GGA-PBEsol gives Al7N3P3As [Imm2] (remark: doubtful: the gap is so narrow that the bands may be crossed or inverted) a calculated bandgap of 0.12 eV. PBE0@PBE predicts that ilmenite zinc metastannate (-0.5% uniaxial deformation along [0001]) has a calculated bandgap of 4.04 eV. Experiment gives unstrained ZnSnO3 (R-3) a band gap of 3.7 eV (powder, optical absorption). HSE gives Hf₈Si [I4/mmm] a calculated bandgap of 0.00 eV. HISS gives HfCo₂NiO₆ [R3] ((0001) biaxial strain, ε = +1.6%) a calculated bandgap of 3.60 eV. evGW@r2SCAN predicts that TiZr₂HfO₈ [C222] ((010) plane strained biaxially by +3%, remaining dimensions unchanged) has a calculated bandgap of 5.56 eV. r²SCAN gives Cu₂Au₃ [P3̄m1] a calculated bandgap of 0.00 eV. PBEsol+D3 gives SnMg₃Si₂O₈ [C2/m] ((100) biaxial strain, ε = -1%) a calculated bandgap of 2.21 eV. HSE predicts that Sn₅SeTe₄ [R3̄m] has a calculated bandgap of 0.00 eV. r²SCAN predicts that VHf₃O₈ [Pm] has a calculated bandgap of 0.63 eV. HSE predicts that Na2PtC6N6 [P-31m] has a calculated bandgap of 7.22 eV. vdW-DF3-opt2 predicts that Ir₂ScHf [P4₂/mmc] (+3.6% uniaxial deformation along [100]) has a calculated bandgap of 0.00 eV. r²SCAN predicts that SnGeO4 [I-4m2] has a calculated bandgap of 2.07 eV.